Calculations on HfZrO4 (hafnium zirconium oxide) (P-4m2) (sheared by +1.12% between the [110] and [001] axes) with AM05 yield an E(ε) − E(0) of 0.167 meV atom⁻¹ and a τ of 0.374 GPa.
Calculations on VHfS4 (vanadium hafnium sulfide) (C2/m) with LDA (VWN) yield a density of electronic states g(E) within roughly 0.2 eV on either side of the Fermi level of 0.583 states/eV per atom, a DOS spin polarization near EF of 83.69 % and a largest single-site spin moment (m_max) of 0.944 Bohr magnetons.
With GGA-PBEsol, we obtain for ScInGa2O6 (scandium indium gallium oxide) (P3m1) (+0.5% equibiaxial strain in (0001)) an atomic volume of 12 Å^3/atom.
With GGA-PBEsol, we obtain for intermetallic MnFePt6 (P4/mmm) (+1.6% (100) biaxial strain, out-of-plane dimension fixed) a total magnetic moment per atom of 1.1 μB per atom.
Calculations on an atomically thin sheet of VWS2Se2 with revPBE yield a density of electronic states g(E) within roughly 0.2 eV on either side of the Fermi level of 0.576 states/eV per atom.
Calculations on InAlO3 (indium aluminum oxide) (Pm-3m) (constrained to the YAlO3 lattice) with PW91 yield a calculated band gap of 0.0 eV.
Calculations on LiCuS (lithium copper sulfide) (F-43m) with GGA-PBEsol yield a calculated band gap of 0.9 eV. Experiment gives LiCuS (phase not stated) an optical gap of 2.0 eV (assuming indirect transition, sputtered film, optical transmission and reflection).
Calculations on thortveitite-type Mg2As2O7 with GW (G0W0@PBE) yield a calculated smallest direct gap of 5.619 eV.
Calculations on Mg3SnO4 (magnesium tin oxide) (C2/m) with MACE-MPA-0 (machine-learned potential) yield an atomic volume of 12 Å^3/atom.
With WC, we obtain for Sr2RuO2S2 (I4/mmm) (-0.75% equibiaxial strain in (110)) a total magnetic moment per atom of 0.3 μB per atom.
With rigid-ion Morse (force field), we obtain for rutile SnO2 (P42/mnm) a lowest optical phonon frequency at Γ (imaginary shown as negative) of 171.4 cm⁻¹.
Calculations on In2Si2O7 (C2/m) with GGA-PBE yield an average of the 6 shortest interatomic distances from the In site of 2.203 Å.
Calculations on antifluorite Li2Te (Fm-3m) (at 2 GPa) with GW (G0W0@PBE) yield a calculated band gap of 3.7 eV.
Calculations on Cs2CuF6 (cesium copper fluoride) (Fm-3m) (-4.5% (001) biaxial strain, out-of-plane dimension fixed) with GGA-PBEsol yield a total magnetic moment per atom of 0.1 μB per atom.
With GGA-PBEsol, we obtain for Nb2O2F3 (C2/c) (+3% biaxial strain in the (001) plane, other dimensions held) (remark: doubtful) a density of electronic states g(E) within roughly 0.4 eV on either side of the Fermi level of 0.404 states/eV per atom.
With r²SCAN, we obtain for rocksalt LiCl (-1% equibiaxial strain in (110)) an atomic volume of 16 Å^3/atom. In experiments on unstrained LiCl (Fm-3m), the volume is 17.00 Å³/atom (diffraction).
With PET-OMat-S (machine-learned potential), we obtain for InV2CoH6 (indium vanadium cobalt hydride) (Amm2) an atomic volume of 8 Å^3/atom.
With GGA-PBEsol, we obtain for 4H-SiC (P63mc) (P63mc configuration 1 prior to optimization) a calculated smallest direct gap of 3.236 eV. Experimentally, SiC (cubic, F-43m) has a smallest direct gap of 6.0 eV (300 K).
Calculations on TiSiC2 (P63mc) with PET-OMat-S (machine-learned potential) (remark: without LO-TO splitting) yield a highest phonon wavenumber at q = 0 (without LO–TO splitting) of 780 cm⁻¹.
Calculations on intermetallic TiAl2 (Fm-3m) (constrained to the PtAl2 lattice) with EAM (force field) (remark: without LO-TO splitting) yield a highest phonon wavenumber at q = 0 (without LO–TO splitting) of 330 cm⁻¹.
Calculations on intermetallic FeCoNi (P3m1) with GGA-PBEsol yield a total magnetic moment per atom of 1.6 μB per atom. In experiments on Fe0.3333Co0.3333Ni0.3333 (alloy, Fm-3m), the saturation moment per atom is 1.7 μB (5 K, SQUID magnetometry).
Calculations on CaBaSn2O6 (calcium barium tin oxide) (P4/mmm) with MACE-MPA-0 (machine-learned potential) yield a c44 of 69.53 GPa, a Poisson's ratio from the Hill-averaged bulk and shear moduli of 0.262, an isotropic aggregate VP of 6.417 km/s, an aggregate shear-wave velocity VS of 3.642 km/s and a Debye temperature (elastic) of 499.7 K.
Calculations on Be2Si (beryllium silicide) (Fm-3m) with r²SCAN yield a D_calc of 2.077 g/cc, a mean NN distance of 2.288 Å, a cell parameter a of 5.283 Å and an average of the 8 shortest interatomic distances from the Si site of 2.288 Å.
Calculations on Hg6SSe5 (R3) with GGA-PBEsol yield a c44 of 11.94 GPa, a Poisson's ratio from the Hill-averaged bulk and shear moduli of 0.375, an isotropic aggregate VP of 2.971 km/s, an aggregate shear-wave velocity VS of 1.328 km/s and a Debye temperature (elastic) of 146.5 K.
Calculations on cubic SrHfO3 (Pm-3m) with GGA-PBE yield a Poisson's ratio from the Hill-averaged bulk and shear moduli of 0.246, an isotropic aggregate VP of 6.351 km/s, an aggregate shear-wave velocity VS of 3.685 km/s and a Debye temperature (elastic) of 503.1 K. When SrHfO3 (orthorhombic perovskite, Pnma) is measured, the longitudinal speed of sound is 6118 m/s (ceramic, 298 K, 91% dense, ultrasonic pulse-echo), the transverse speed of sound is 3531 m/s (ceramic, 298 K, 91% dense, ultrasonic pulse-echo) and the Debye temperature is 490 K (ceramic, from elastic constants, 91% dense, ultrasonic pulse-echo).
Calculations on Zr6CN3 (R3) (+2.25% strain along [0001], no Poisson relaxation) with DFT-LDA yield a density of electronic states g(E) within roughly 0.2 eV on either side of the Fermi level of 0.603 states/eV per atom, an E(ε) − E(0) of 8.260 meV atom⁻¹ and a σ_uniaxial (tensile > 0) of 8.194 GPa.
Calculations on AgAlO2 (silver aluminum oxide) (P3m1) with GGA-PBEsol yield a calculated band gap of 0.0 eV. In experiments on AgAlO2 (Pna21), the band gap is 2.95 eV (powder).
Calculations on wurtzite GaN (P63mc) (-1% biaxial strain in the (0001) plane) with GFN1-xTB (tight binding) yield an E(ε) − E(0) of 1.775 meV atom⁻¹ and an avg. in-plane stress (+ = tension) of -2.224 GPa.
With MACE-MPA-0 (machine-learned potential), we obtain for Ba3SnTi2O9 (barium tin titanium oxide) (P4/mmm) an atomic volume of 14 Å^3/atom.
With GGA-PBEsol, we obtain for LiBiTi2O6 (R3) (+1.5% biaxial strain in the (0001) plane) a cell parameter a of 5.444 Å, a length of lattice vector c of 13.49 Å, a D_calc of 5.864 g/cc, a mean NN distance of 1.942 Å, a minimum distance from O to its nearest neighbors of 1.860 Å and a distance from oxygen to the furthest atom in its first coordination sphere of 2.437 Å.
With GGA-PBE, we obtain for LiNbO3-type TiFeO3 (-1% equibiaxial strain in (0001)) a cell parameter a of 5.064 Å, a length of lattice vector c of 13.96 Å, a D_calc of 4.877 g/cc, a mean NN distance of 1.935 Å, a minimum distance from Ti to its nearest neighbors of 1.908 Å and a distance from titanium to the furthest atom in its first coordination sphere of 2.117 Å. When unstrained TiFeO3 (LiNbO3-type, R3c) is measured, a = 5.124, c = 13.747 Å (hexagonal setting, synchrotron powder XRD). When unstrained TiFeO3 (wangdaodeite (LiNbO3 type), R3c) is measured, the density is 4.9 g/cm³.
Calculations on intermetallic Co3Fe5 (Cmm2) (external pressure of 12 GPa) with LDA (VWN) yield a total magnetic moment per atom of 1.9 μB per atom.